Simulation summary

Formula & Space group & System & Theory & Remark & Result & experiment \\
\hline
ordered Ge$_{0.5}$Si$_{0.5}$O$_2$ & Cmmm & Fe$_{\mathrm{Ge}}$ center, substitution level 1/4 & PBE & doubtful & calculated HOMO-LUMO energy gap ΔE$_{HL}$ 0.566 eV & - \\
beta-MoGe2 & I4/mmm & Ga substituting for Ge, 1 in 18 & PBE & - & lattice parameter a 3.331 Å; c lattice constant 8.296 Å; average distance from the dopant site to its 10 nearest neighbors 2.748 Å; relative change in volume per atom -0.010 % & - \\
alpha-germanium(II) selenide & Pnma & 2D form, 2-layer stack & HSE06@PBE & - & ionization potential 4.77 eV & GeSe (orthorhombic (GeS-type, Pnma)): ionisation energy = 5.47 eV (photoemission) \\
ordered W$_{0.25}$Mo$_{0.75}$S$_2$ & Imm2 & Bi$_{\mathrm{Mo}}$ center (site 1 of 2), substitution level 1/6 & r²SCAN+rVV10 & doubtful: it includes the strain energy of another functional's geometry & substitutional energy 6.70 eV & - \\
(100)-oriented Cd$_3$SeS$_2$ surface & Imm2 & t$_{film}$ = 8.4 Å & HSE06@PBE & - & calculated VBM–CBM gap 2.42 eV & - \\
Zn$_3$Ag$_5$ & Amm2 & - & PET-OMAD-S (machine-learned potential) & - & cell volume per atom 15.6 A^3/atom & - \\
Co2Pd & P-3m1 & (11-20) surface, 6.4 Å film & PBEsol & - & workfunction 4.64 eV & - \\
β-gallium monoselenide & - & - & PBE+D3(BJ) & - & E$_f$ -0.56 eV atom⁻¹ & GaSe (P-6m2): formation enthalpy = -159 kJ/mol, or -0.824 eV/atom (298 K) \\
Zn2SnO4 & Pbam & (010) surface, 9.7 Å film & r2SCAN & - & ionization potential 6.38 eV & Zn2SnO4 (Fd-3m): ionisation energy = 7.94 eV \\
red copper oxide & P4$_2$/nnm & neutral Va$_{\mathrm{Cu}}$ center, 24-atom supercell at +0.8% equibiaxial strain parallel to (001), Cu-rich growth conditions & LDA & doubtful: it includes the strain energy of another functional's geometry & formation energy E$_f$ 0.73 eV & - \\
Ruddlesden–Popper KLaTiO$_4$ & - & - & LDA & - & calculated lowest direct band-gap energy E$_{dir}$ 2.463 eV & band gap = 4.09 eV (powder) \\
TaWSe4 & Pmmn & sheet, 1 layer & PBE+D3(BJ) & - & E$_f$ -0.54 eV atom⁻¹ & - \\
SiGe$_5$C$_6$ & P31m & - & PET-OMat-S (machine-learned potential) & - & VRH shear modulus G 147.2 GPa; Hill-averaged Young's modulus 341.3 GPa; maximum phonon frequency at Γ (simulation cell) 757.0 cm^-1; alloy formation enthalpy from the P63mc parent compounds SiC and GeC 2.095 meV/atom; Poisson's ratio (Voigt–Reuss–Hill average) 0.159; Vickers hardness H$_V$ from an empirical formula 22.23 GPa & - \\
ZrSSe & R3m & 2D form, 3-layer stack & PBE+D3(BJ) & doubtful & ionization potential 6.30 eV & - \\
ordered Sn$_{0.2}$Si$_{0.8}$ & C2/m & - & PBEsol & - & E$_f$ 0.08 eV atom⁻¹ & - \\
NbWS$_3$Se & P3m1 & Sb$_{\mathrm{W}}$ center, substitution level 1/4 & rev-vdW-DF2 & doubtful: it includes the strain energy of another functional's geometry & substitutional energy 4.62 eV & - \\
YLu$_3$Hf$_8$Zr$_4$ & P$\bar{6}$m2 & - & PBEsol & - & calculated VBM–CBM gap 0.00 eV & - \\
indium monoarsenide & - & film with its surfaces parallel to the (110) planes, ≈13-Å-thick layer & PBE & - & conduction band minimum below the vacuum level 4.22 eV & - \\
gamma-TiCu & P4/nmm & neutral Ti$_{\mathrm{Cu}}$ center, 32-atom supercell, Ti-rich conditions & PBEsol & doubtful: it includes the strain energy of another functional's geometry & formation energy E$_f$ 0.81 eV & - \\
SrNi2Ge2 & I4/mmm & - & SevenNet-l3i5 (machine-learned potential) & - & cell volume per atom 18.1 A^3/atom & - \\
(0001)-oriented D019 WIr$_3$ surface & P6$_3$/mmc & t$_{film}$ = 11.0 Å & r2SCAN & - & density of states within about 0.2 eV of the Fermi energy 0.636 states/eV per atom & - \\
(110)-oriented CsTlClI surface & P4mm & t$_{film}$ = 7.0 Å & PBE & - & calculated VBM–CBM gap 3.34 eV & - \\
In$_2$AlAs$_3$ & I$\bar{4}$m2 & neutral Va$_{\mathrm{As}}$ center (next to 4 In), 30-atom host supercell, chemical potentials taken from the elemental phases & WC & doubtful: it includes the strain energy of another functional's geometry & formation energy E$_f$ 2.15 eV & - \\
TiGeO$_4$ & P6$_3$mc & - & rigid-ion Morse (force field) & - & cell volume per atom 22.0 A^3/atom & - \\
ordered Hf$_{0.5}$Ti$_{0.5}$N & P4/mmm & - & LDA & - & density of states within about 0.4 eV of the Fermi energy 0.387 states/eV per atom & - \\
GaP & - & (110) film, about 10 Å thick & PBEsol & - & conduction band minimum below the vacuum level 4.46 eV & - \\
(11$\bar{2}$0)-oriented ordered CaSe$_{0.5}$Te$_{0.5}$ surface & R$\bar{3}$m & t$_{film}$ = 6.5 Å & PBE & - & ⟨d$_{NN}$⟩ 2.999 Å; slab thickness between the outermost nuclei 4.734 Å; shortest interatomic distance 2.924 Å & - \\
(010)-oriented NbW$_4$ surface & Fmmm & t$_{film}$ = 6.7 Å & PBEsol & - & γ$_{surf}$ 3.46 J/m² & - \\
(110)-oriented B2 nickel monoaluminide surface & Pm$\bar{3}$m & t$_{film}$ = 4.0 Å & PBEsol & - & workfunction 4.81 eV & work function = 4.81 eV (CsCl structure (B2), (110) face, photoemission low-energy cutoff) \\
Rh$_2$CdPbGe$_2$ & Cm & - & LDA & doubtful: the cell and its end members may not have kept one structure & alloy formation enthalpy from the Fmm2 parent compounds Rh$_2$CdPb$_3$ and Rh$_2$CdGe$_3$ 44.33 meV/atom & - \\
Ga4SbAs3 & P-43m & S substituting for As, 16.7% S & PBEsol & - & calculated HOMO-LUMO energy gap ΔE$_{HL}$ 0.000 eV & - \\
(100)-oriented ZrTi$_5$N$_6$ surface & C2/m & t$_{film}$ = 12.8 Å & PBEsol & - & density of states within about 0.2 eV of the Fermi energy 0.421 states/eV per atom & - \\